rock salt YN, substitutional O impurity at the N site (ON), substituted fraction x = 1/16 by PBE → unit cell dimension a 4.897 Å, average distance from the dopant site to its 6 nearest neighbors 2.485 Å, volume change per atom -0.474 %
Nb₃Ba₂KO₉ (space group P3̄m1), substitutional W impurity at the Nb site (WNb) (site 2 of 2), dopant: W, 11.1% by PBEsol → unit cell dimension a 5.716 Å, unit cell dimension c 7.003 Å, average distance from the dopant site to its 6 nearest neighbors 1.990 Å, volume change per atom -0.455 %
Li4H8O4Br3Cl (space group Pm), Ni substituting for Li (site 3 of 3), 12.5% Ni by PBEsol → unit cell dimension a 5.618 Å, length of lattice vector b 7.689 Å, unit cell dimension c 5.484 Å, average distance from the dopant site to its 2 nearest neighbors 2.029 Å, volume change per atom -0.162 %
B2 AlNi (space group Pm3̄m) by PBE → unit cell dimension a 2.893 Å, density ρ 5.878 g cm⁻³, average nearest-neighbor distance 2.505 Å, shortest interatomic distance 2.505 Å; vs lab value: a = 2.875 Å (polycrystal, X-ray diffraction), density = 5.9 g/cm³ (B2)
Li2TaNbO6 (space group R3), Zn substituting for Li (site 1 of 2), 1 in 8 by PBE → unit cell dimension a 5.207 Å, unit cell dimension c 13.97 Å, average distance from the dopant site to its 6 nearest neighbors 2.196 Å, volume change per atom 0.811 %
PdRuSi₄ (space group R3̄m) by PBEsol → unit cell dimension a 4.006 Å, unit cell dimension c 19.76 Å
CaGeSi (space group Cm), substitutional Zn impurity at the Si site (ZnSi), substituted fraction x = 1/12 by PBE → unit cell dimension a 6.847 Å, length of lattice vector b 3.953 Å, unit cell dimension c 5.717 Å, average distance from the dopant site to its 3 nearest neighbors 2.517 Å, volume change per atom 0.890 %
MgSr₂B₂O₆ (space group C2/m) by PBE → unit cell dimension a 9.120 Å, length of lattice vector b 5.187 Å, unit cell dimension c 6.201 Å, density ρ 4.095 g cm⁻³, average nearest-neighbor distance 1.672 Å, ∠(a, c) of the conventional cell 118.7 degrees; vs lab value: a = 9.046, b = 5.158, c = 6.103 Å (single crystal, 113 K, single-crystal X-ray diffraction, on the paper's own axes)
WTaS₄ (space group P6̄m2), substitutional Cl impurity at the S site (ClS) (next to 3 Ta), dopant: Cl, 25% by PBE+D3(BJ) → unit cell dimension a 3.191 Å, unit cell dimension c 12.30 Å, average distance from the dopant site to its 3 nearest neighbors 2.515 Å, volume change per atom -0.080 %
GeSi2N4 (space group Cc), B substituting for Si (site 2 of 2), 25% B by PBEsol → unit cell dimension a 6.394 Å, length of lattice vector b 9.239 Å, unit cell dimension c 5.602 Å, average distance from the dopant site to its 4 nearest neighbors 1.606 Å, volume change per atom -5.087 %
ZrN (space group P6₃/mmc), substitutional Hf impurity at the Zr site (HfZr), dopant: Hf, 5.56% by PBEsol → unit cell dimension a 3.159 Å, unit cell dimension c 5.442 Å, average distance from the dopant site to its 6 nearest neighbors 2.256 Å, volume change per atom -0.195 %
MgGaAlO₄ (space group R3m), substitutional Hf impurity at the Al site (HfAl), substituted fraction x = 1/4 by PBE → unit cell dimension a 3.120 Å, unit cell dimension c 29.64 Å, average distance from the dopant site to its 6 nearest neighbors 2.136 Å, volume change per atom 11.89 %
hcp Co (space group P63/mmc), Au substituting for Co, 1 in 36 by PBEsol → unit cell dimension a 2.474 Å, unit cell dimension c 3.993 Å, average distance from the dopant site to its 12 nearest neighbors 2.528 Å, volume change per atom 1.958 %
ZnHg₂Be (space group P2₁) by PBEsol → unit cell dimension a 4.705 Å, length of lattice vector b 4.807 Å, unit cell dimension c 6.348 Å, density ρ 11.18 g cm⁻³, average nearest-neighbor distance 2.425 Å, ∠(a, c) of the conventional cell 100.3 degrees
TeSe₅ (space group C2), +1.5% biaxial strain in the (010) plane, indexed on the ordered cell by PBEsol → unit cell dimension a 12.83 Å, length of lattice vector b 3.995 Å, unit cell dimension c 7.218 Å
Ge₂SSe (space group Pmn2₁), substitutional Li impurity at the Ge site (LiGe) (next to 3 S), dopant: Li, 6.25% by rev-vdW-DF2 → unit cell dimension a 3.753 Å, length of lattice vector b 10.72 Å, unit cell dimension c 4.391 Å, average distance from the dopant site to its 3 nearest neighbors 2.425 Å, volume change per atom -0.580 %
Pt₃Sc₂Si₂ (space group Pbam) by PBE → unit cell dimension a 6.415 Å, length of lattice vector b 8.741 Å, unit cell dimension c 4.068 Å; vs lab value: a = 6.349, b = 8.68, c = 4.032 Å (298 K, diffraction, on the paper's own axes)
Ta₂AsP (space group Imm2), substitutional Se impurity at the P site (SeP), dopant: Se, 20% by PBE → unit cell dimension a 3.391 Å, length of lattice vector b 3.437 Å, unit cell dimension c 11.62 Å, average distance from the dopant site to its 6 nearest neighbors 2.620 Å, volume change per atom 1.071 %
SnVSe₄ (space group P2/m), substitutional Br impurity at the Se site (Br_Se) (next to 2 Sn and 1 V), dopant: Br, 6.25% by rev-vdW-DF2 (remark: doubtful: the cells may differ in a second way, such as a distortion that only some of them made, so their differences needn't come from the stated change) → unit cell dimension a 5.887 Å, length of lattice vector b 3.632 Å, unit cell dimension c 6.706 Å, volume change per atom 3.358 %
TiO₂ (space group Pnma), substitutional N impurity at the O site (NO) (2-fold site), dopant: N, 6.25% by PBEsol → unit cell dimension a 6.035 Å, length of lattice vector b 3.772 Å, unit cell dimension c 8.856 Å, average distance from the dopant site to its 2 nearest neighbors 1.880 Å, volume change per atom 1.492 %
hcp Pt (space group P6₃/mmc), substitutional Ga (GaPt), substituted fraction x = 1/36 by PBEsol → unit cell dimension a 2.725 Å, unit cell dimension c 4.691 Å, average distance from the dopant site to its 12 nearest neighbors 2.746 Å, volume change per atom -0.284 %
In₂Zn₃Te₆ (space group P3m1) by rVV10 → unit cell dimension a 4.404 Å, unit cell dimension c 21.36 Å
β-BiI, substitutional Te impurity at the I site (TeI) (site 2 of 2), substituted fraction x = 1/12 by r2SCAN+D3(BJ) → unit cell dimension a 14.78 Å, length of lattice vector b 4.381 Å, unit cell dimension c 10.56 Å, average distance from the dopant site to its 2 nearest neighbors 2.963 Å, volume change per atom -1.975 %
Zn₂NCl (space group Pna2₁) by PBEsol → unit cell dimension a 6.095 Å, length of lattice vector b 7.252 Å, unit cell dimension c 5.882 Å, density ρ 4.604 g cm⁻³, average nearest-neighbor distance 2.029 Å, shortest interatomic distance 1.869 Å; vs lab value: a = 6.124 Å (X-ray diffraction, on the paper's own axes)